With DFT-PBEsol, we obtain for BaCaZnAu2 in I-4m2 an atomic volume of 25 Å^3/atom. In experiments on Rb2SnCl6 (Fm-3m), the volume is 28.94 Å³/atom (diffraction). Calculations on vacancy-ordered double perovskite Rb2SnCl6 in Fm-3m with DFT-r2SCAN yield an atomic volume of 29 Å^3/atom. With EAM (force field), we obtain for Cu₂Zr₃ in I4/mmm an atomic volume of 18 Å^3/atom. In the lab, unstrained CrCuO2 (R-3m) shows a volume of 10.91 Å³/atom (diffraction). Calculations on CrCuO₂ in Cmcm (under uniaxial strain of +1.5% in the [100] direction) with DFT-PBEsol yield an atomic volume of 11 Å^3/atom. Calculations on wurtzite MgSe in P6₃mc (under uniaxial strain of +1.5% in the [1-100] direction) with DFT (LDA) yield an atomic volume of 25 Å^3/atom. With DFT-PBEsol, we obtain for BiPbAu in F-43m an atomic volume of 28 Å^3/atom. With DFT (LDA), we obtain for Ga₄Sc₃Si₂ in P-62m an atomic volume of 17 Å^3/atom. With DFT-PBEsol, we obtain for In₃KAs₂Te₂ in P-4m2 an atomic volume of 35 Å^3/atom. With r2SCAN+rVV10, we obtain for CdSnSe₂ in Pmmn an atomic volume of 29 Å^3/atom. With rev-vdW-DF2, we obtain for Sr2Ru2NiIrAs4 in C222 (-1.2% biaxial strain in the (010) plane) an atomic volume of 20 Å^3/atom. With DFT-HSE06, we obtain for Al₈P₄As₃Sb in P3m1 an atomic volume of 22 Å^3/atom. Calculations on Ir₃CoGe₄ in Pm with PET-OMat-S (machine-learned potential) yield an atomic volume of 15 Å^3/atom.